Within WC, a (001)-oriented film of ScN (scandium nitride) (~11 Å thick, outermost Sc replaced by Al) is found to have a calculated smallest direct gap of 0.232 eV.

Substitutional gallium on the silicon site (Ga$_{\mathrm{Si}}$) in tetragonal ZrCuSiAs (space group P4/nmm, no. 129) (Ga doping level: 25%) was studied in WC, where its density of states within about 0.4 eV of the Fermi level equals 0.215 states/eV per atom.

Within PBE, the (10-10) surface plane of hexagonal WN (tungsten mononitride) (space group P6$_3$mc, no. 186) (5.0 Å thick) (remark: doubtful) is found to have a density of states within about 0.4 eV of the Fermi level of 0.791 states/eV per atom.

Within PBE, the (100) surface of η2-AlCu (space group C2/m) (11.0 Å film) is found to have a work function of 4.1 eV.

Within PBE, neutral fluorine at an interstitial site (F$_{\mathrm{i}}$) in zincblende indium arsenide (space group F-43m, no. 216) (simulation box of 32 atoms) (remark: doubtful) is found to have a net spin moment of the cell of 0.273 μB and a largest spin moment on one atom of 0.011 μB.

Substitutional nickel (Ni$_{\mathrm{Co}}$) in fcc cobalt (Ni doping level: 12.5%) was studied in PBEsol, where its density of states within about 0.4 eV of the Fermi level equals 1.128 states/eV per atom, its spin polarisation near the Fermi level equals -62.55 %, its net spin moment of the cell equals 11.96 μB and its largest spin moment on one atom equals 1.631 μB.

Measurements on the (110) surface of GaP (F-43m) find a surface energy of 0.94 J/m² ((110) face, fracture energy, fracture experiments). The (110) surface of zinc-blende GaP (space group F-43m) (3.8 Å film) was studied in PBE+D3 (remark: doubtful: it includes the strain energy of another functional's geometry), where its surface energy equals 0.8 J/m².

orthorhombic CsRbPdBr$_5$Cl (space group Imm2, no. 44) was studied in r²SCAN (remark: doubtful), where its hole mass (harmonic mean over directions) equals 1.190 m_e.

a CrB-type calcium monosilicide(100) slab (6.7 Å thick) was studied in PBEsol, where its density of states within about 0.2 eV of the Fermi level equals 0.771 states/eV per atom.

a monoclinic Al$_6$P$_4$SbAs(010) slab (space group Cm, no. 8) (11.9 Å thick) was studied in PET-OMat-S (machine-learned potential), where its surface energy equals 0.9 J/m².

Within PBEsol, a trigonal Hf$_2$CN(10-10) slab (space group P-3m1, no. 164) (11.0 Å thick) is found to have a work function of 3.4 eV.

Ni2SbPS6 (space group P31m) was studied in LDA, where its calculated band gap equals 0.0 eV.

A two-dimensional crystal of ordered Ta$_{0.5}$Nb$_{1.5}$CS$_2$ was studied in r²SCAN (remark: doubtful), where its work function equals 5.7 eV.

A neutral aluminum-on-indium antisite defect (Al$_{\mathrm{In}}$) in monoclinic InAl$_2$PAs$_2$ (space group Cm, no. 8) (simulation box of 30 atoms) was studied in PBE, where its mean outward shift of the defect site's first shell of neighbours equals -0.148 Å and its largest shift of a host atom equals 0.151 Å.

a tetragonal Mg$_3$H$_2$Cl$_4$(100) slab (space group I4/mmm, no. 139) (14.6 Å thick) was studied in PBE+D3, where its ionization potential equals 7.6 eV.

Experiment gives bulk ZrS (NaCl type, Fm-3m) a band gap of 0 eV (a metal, no gap). The (110) surface of ZrS (space group P4/nmm) (10.2 Å film) was studied in PBE, where its calculated band gap equals 0.0 eV.

monoclinic ordered Ga$_{0.75}$Al$_{0.25}$N (space group Pm, no. 6) was studied in PBEsol, where its mean distance from Ga to its 4 nearest neighbours equals 1.946 Å.

Within LDA, neutral fluorine at an interstitial site (F$_{\mathrm{i}}$) in rhombohedral InAlNSb (space group R3m, no. 160) (simulation box of 28 atoms) is found to have a largest shift of a host atom of 0.254 Å.

The (11-20) surface of Pb4SnS2Te3 (space group R-3m) (8.8 Å film) was studied in PBEsol, where its ionization potential equals 4.7 eV.

The (010) surface of Zn5S2Se2Te (space group Imm2) (6.0 Å film) was studied in PBEsol (remark: doubtful: the cells may differ in a second way, such as a distortion that only some of them made, so their differences needn't come from the stated change), where its electron affinity equals 3.8 eV.

Within PBE0@PBE, the (11-20) surface of BaAg2S2 (space group P-3m1) (4.3 Å film) is found to have an ionization potential of 5.0 eV.

As measured, GeS (orthorhombic layered, Pnma) has an ionisation energy of 5.74 eV (XPS). Within r²SCAN, a sheet of orthorhombic GeS (space group Pnma) (2 layers) is found to have an ionization potential of 5.1 eV.

orthorhombic HfSiO$_4$ (hafnium silicate) (space group Cmmm, no. 65) was studied in r²SCANh, where its calculated smallest direct gap equals 3.345 eV.

an orthorhombic PtNiSi$_2$(100) slab (space group Pmn2$_1$, no. 31) (3.5 Å thick) was studied in PBE, where its surface energy equals 1.4 J/m².

Within r²SCAN, the (001) surface of B20 NiSi (space group P213) (6.7 Å film) (remark: doubtful: it includes the strain energy of another functional's geometry) is found to have a surface energy of 1.0 J/m².

Within PBEsol, a hexagonal VReB$_4$(11-20) slab (space group P-6m2, no. 187) (4.3 Å thick) is found to have a mean distance to the nearest neighbour of 1.843 Å, a distance between the film's outermost nuclei of 2.785 Å and a shortest distance between two atoms of 1.664 Å.

Within PBE, a hcp ruthenium(10-10) slab (11.6 Å thick) is found to have a density of states within about 0.2 eV of the Fermi level of 1.127 states/eV per atom.

Within PBE, monoclinic ordered TiGe$_{0.5}$Si$_{1.5}$ (space group C2, no. 5) is found to have a volume of 15 Å³ per atom.

A neutral oxygen interstitial (O$_{\mathrm{i}}$) in STAS (Sr$_3$Al$_3$Si$_2$TaO$_{14}$) (simulation box of 46 atoms) was studied in PBEsol, where its largest shift of a host atom equals 0.534 Å.

The (110) surface of rock-salt BaTe (space group Fm-3m) (14.7 Å film) was studied in HSE06, where its calculated smallest direct gap equals 2.107 eV.

a monoclinic ordered Ga$_{0.6}$Al$_{0.4}$P$_{0.8}$As$_{0.2}$(010) slab (space group Cm, no. 8) (3.9 Å thick) was studied in r²SCAN, where its electron affinity equals 3.7 eV.

Within LDA, an orthorhombic TiCoNi$_2$Al$_2$(010) slab (space group Amm2, no. 38) (8.1 Å thick) is found to have a density of states within about 0.2 eV of the Fermi level of 0.777 states/eV per atom.